Simulation summary

Calculations on Ge$_2$ZrSnO$_6$ in #160 (+2% biaxial strain in the (10-10) plane, other dimensions held) with MACE-MPA-0 (machine-learned potential) yield an energy difference ΔE with respect to the unstrained lattice of 7.096 meV per atom and a mean in-plane normal stress in the tension-positive convention of 3.691 GPa.
Calculations on ordered HfGe$_{0.5}$Sn$_{0.5}$ in #160 with PET-OMat-S (machine-learned potential) yield a cell volume per atom of 22.2 Å³ per atom.
With PBE+D3(BJ), we obtain for W$_3$MoSe$_4$Te$_4$ in #25 (-1.5% biaxial strain in the (010) plane) a unit-cell parameter a of 3.343 angstrom, a lattice parameter b of 13.50 angstrom, a c of 5.776 angstrom, a density of 9.388 g/cm3, an avg. NN distance r$_{NN}$ of 2.589 angstrom and a shortest Mo–neighbor distance in the first coordination shell of 2.538 angstrom.
Calculations on Zr$_5$Nb in #47 with DFT-LDA yield a cell volume per atom of 20.8 Å³ per atom.
Calculations on Ti$_3$VC$_2$N$_2$ in #8 (-1.2% biaxial strain in the (001) plane) with GGA-PBEsol yield a N(E) within ~0.2 eV of E$_F$ of 0.408 states/eV per atom, an energy difference ΔE with respect to the unstrained lattice of 5.718 meV per atom and a mean in-plane normal stress in the tension-positive convention of -8.192 GPa.
With GGA-PBEsol, we obtain for NiCu5 in C2/m (-1% biaxial strain in the (001) plane) a N(E) within ~0.2 eV of E$_F$ of 0.412 states/eV per atom and an energy difference ΔE with respect to the unstrained lattice of 3.574 meV per atom.
With MACE-MPA-0 (machine-learned potential), we obtain for In$_3$Ga$_2$AlAs$_6$ in #8 a θ$_D$ from elastic constants of 246.3 K.
With SevenNet-0 (machine-learned potential), we obtain for K2ThF6 in P-62m an incompressibility of 42 GPa.
Calculations on Mn$_6$InGaC$_2$ in #123 with GGA-PBE yield a cell volume per atom of 11.7 Å³ per atom.
With r²SCAN, we obtain for ordered CoAl$_{0.5}$Ga$_{0.5}$ in #225 a c$_{44}$ of 147.8 GPa, a ν (Hill average) of 0.272, a polycrystalline longitudinal sound velocity of 6.650 km/s, a S-wave velocity of the polycrystalline material of 3.724 km/s and a θ$_D$ from elastic constants of 549.0 K.
Calculations on WTeO$_6$ in #123 with GGA-PBEsol yield a unit-cell parameter a of 5.359 angstrom, a c of 3.795 angstrom, a density of 6.207 g/cm3 and an avg. NN distance r$_{NN}$ of 1.895 angstrom.
Calculations on Bi3Sb5 in R3m (+6.75% shear strain between [0001] and [11-20]) with GGA-PBE yield an energy difference ΔE with respect to the unstrained lattice of 9.250 meV per atom and a shear stress of 1.362 GPa.
Calculations on Zr$_2$TiVSi$_4$ in #47 (at 2.5 GPa) with WC yield a theoretical E$_g$ of 0.00 eV.
Calculations on LaLuIn$_2$O$_6$ in #155 with GGA-PBEsol yield an E$_{form}$ of -2.46 eV atom⁻¹.
Calculations on ordered Ge$_{0.25}$Sn$_{0.75}$O$_2$ in #143 with MACE-MPA-0 (machine-learned potential) yield an E$_{form}$ of -1.53 eV atom⁻¹.
With GGA-PBEsol, we obtain for ScNiAs in #216 a cell volume per atom of 15.9 Å³ per atom.
With GGA-PBEsol, we obtain for Ti$_3$ScN in #221 (at 1.5 GPa) a cell volume per atom of 14.7 Å³ per atom.
When Ge (Fd-3m) is measured, the shear modulus is 54.8 GPa, the Young's modulus is 130 GPa, the C11 is 128.35 GPa (single crystal, 298 K), the C12 is 47.9 GPa (diamond, single crystal) and the C44 is 67 GPa (cubic, single crystal, 298 K, adiabatic). Calculations on Ge-I with GGA-PBE yield a N(E) within ~0.2 eV of E$_F$ of 0.030 states/eV per atom, a Voigt–Reuss–Hill shear modulus of 43.56 GPa, an isotropic Young's modulus in the Voigt–Reuss–Hill (VRH) scheme of 104.9 GPa, a c$_{11}$ of 102.5 GPa, a c$_{12}$ of 37.44 GPa and a c$_{44}$ of 52.95 GPa.
Calculations on ordered In$_{0.2}$Ga$_{0.8}$As in #82 with revTPSS yield a reciprocal of the direction-averaged inverse hole effective mass of 0.067 m₀.
Calculations on PdAu$_3$ in #139 with GGA-PBEsol yield a N(E) within ~0.2 eV of E$_F$ of 0.325 states/eV per atom and a Fermi velocity averaged over the Fermi surface of 9.172 10⁵ m/s.
With GGA-PBE, we obtain for InScNAs in #156 (on the lattice of InGaNAs) an avg. NN distance r$_{NN}$ of 2.270 angstrom and a ⟨d⟩ from the Sc site to its 3 NNs of 2.169 angstrom.
With r²SCAN, we obtain for Mg$_3$Na$_2$P$_2$S in #123 (-2.4% biaxial strain in the (001) plane) a lowest ω$_{opt}$(Γ) (< 0 if imaginary) of 82.80 cm⁻¹.
Calculations on GaB$_5$N$_6$ in #189 with PBE0 yield a theoretical min. direct gap of 5.915 eV.
Calculations on rhombohedral MoS$_2$ with GW (G₀W₀@PBE) yield a theoretical E$_g$ of 1.11 eV.
With DFT-LDA, we obtain for GeSi7 in Pmm2 (at 4 GPa) a theoretical min. direct gap of 0.530 eV.
With PET-OMat-S (machine-learned potential), we obtain for ZrWC$_2$ in #187 an E$_{form}$ of -0.16 eV atom⁻¹.
With DFT-LDA, we obtain for CoNiGeSi in P21 (-1.5% biaxial strain in the (010) plane) a N(E) within ~0.2 eV of E$_F$ of 0.480 states/eV per atom.
Calculations on RhPd$_2$ in #12 (-0.75% uniaxial strain along [100]) with GGA-PBE yield a cell volume per atom of 14.8 Å³ per atom.
Calculations on MoNi2Sn in Fm-3m (+0.5% biaxial strain in the (001) plane) with GGA-PBEsol yield a N(E) within ~0.2 eV of E$_F$ of 1.101 states/eV per atom, a Fermi velocity averaged over the Fermi surface of 2.290 10⁵ m/s, a spin polarization ratio near the Fermi energy of 33.71 %, a maximum site-projected spin moment of 0.743 Bohr magnetons, an energy difference ΔE with respect to the unstrained lattice of -0.146 meV per atom and a mean in-plane normal stress in the tension-positive convention of -0.271 GPa.
With r²SCAN, we obtain for In2Ga3Sb5 in Imm2 (-1.2% uniaxial strain along [100]) an energy difference ΔE with respect to the unstrained lattice of 1.105 meV per atom and a uniaxial stress (tension positive) of -0.918 GPa.
Experiment gives LuH2 (Fm-3m) a volume of 10.62 Å³/atom (diffraction). Calculations on fluorite-type LuH$_2$ with WC yield a cell volume per atom of 10.1 Å³ per atom.
With SevenNet-0 (machine-learned potential), we obtain for In$_2$Cd$_3$SnO$_8$ in #8 a lowest ω$_{opt}$(Γ) (< 0 if imaginary) of 47.91 cm⁻¹.